Calculated properties

We ran DFT (PBEsol) on In2AlAs3(100) (space group I-4m2) (8.4 Å thick film) and found that its electron affinity (EA) is 4.04 eV. When InGa2Al2Sb5(11-20) (space group R3m) (8.8 Å thick film) is calculated with r2SCAN meta-GGA, the electron affinity (EA) is 3.93 eV. When the (110) surface of rock-salt SrTe (space group Fm-3m) (14.0 Å film) is calculated with DFT (PBEsol), the electron affinity (EA) is 2.72 eV. Experiment gives SrTe (Fm-3m) an electron affinity of 2.4 eV (temperature dependence of conductivity and thermionic emission). We ran r2SCAN meta-GGA on ferroelectric orthorhombic HfO2(100) (5.2 Å thick film) and found that its electron affinity (EA) is 3.19 eV. As measured, HfO2 (phase not stated) has an electron affinity of 2.7 eV. We ran DFT (PBEsol) on orthorhombic BaCl2(010) (space group Pnma) (7.0 Å thick film) and found that its electron affinity (EA) is 1.90 eV. We ran DFT (PBE) on the (11-20) surface of NaAlSSe (space group R3m) (5.4 Å film) and found that its electron affinity (EA) is 2.82 eV. When Sc5InN6(100) (space group C2/m) (9.6 Å thick film) is calculated with TPSS, the electron affinity (EA) is 2.68 eV. When a free-standing 2D crystal of InGaSeTe is calculated with HSE06@PBE (remark: doubtful), the electron affinity (EA) is 3.99 eV. We ran r2SCAN+D3(BJ) on a sheet of In2SeS (space group P3m1) (4 layers) (remark: doubtful) and found that its electron affinity (EA) is 4.55 eV. We ran PBE0@PBE on a free-standing 2D crystal of MgSn3O4 (space group I4mm) (number of layers: 1) (remark: doubtful) and found that its electron affinity (EA) is 2.20 eV. When a sheet of Sb4AsTe4Br (space group Cm) (2 layers) is calculated with vdW-DF-cx (remark: doubtful), the electron affinity (EA) is 4.82 eV. We ran HSEsol on a free-standing 2D crystal of ScSbSTe2 (space group Cm) (number of layers: 1) (remark: doubtful) and found that its electron affinity (EA) is 4.54 eV. We ran HSE06@PBE on Ga2AlPAs2(010) (space group Imm2) (18.0 Å thick film) and found that its electron affinity (EA) is 3.94 eV. We ran DFT (PBEsol) on MgGeO2(001) (space group Pnma) (10.1 Å thick film) and found that its electron affinity (EA) is 3.71 eV. We ran DFT-LDA on Cd2SeTe(11-20) (space group P3m1) (6.7 Å thick film) and found that its electron affinity (EA) is 3.90 eV. When the (11-20) surface of GaAlAs2 (space group R3m) (6.0 Å film) is calculated with BLYP, the electron affinity (EA) is 4.37 eV.